Calculated properties

Formula, Space group, measured, Theory, Atomic volume [Å^3/atom]
Cs2Pt3USe6, #69, "volume = 28.44 Å³/atom (100 K, diffraction)", r2SCAN+rVV10, 29
Mg4InSn3, #47, -, r²SCAN, 23
Ni3Ge4, #12, -, r²SCAN, 14
Na2Mn2SiSe6, #12, -, r²SCAN, 23
Na3ErSb2Te6, #12, -, r2SCAN+rVV10, 31
Y2HfO5, #62, -, r²SCAN, 14
RbCuAm2S4, #63, -, r²SCAN, 24
Nd2Cu(SO4)2(TeO3)2, #2, "volume = 14.09 Å³/atom (298 K, diffraction)", r2SCAN+U, 14
CsLaTe3O8, #2, -, r²SCAN, 18
CaYAgSe3, #63, -, r²SCAN, 25
Cs2RbTaPo4, #121, -, r2SCAN+rVV10, 47
RbKGeSeS2, #12, -, r2SCAN+rVV10, 30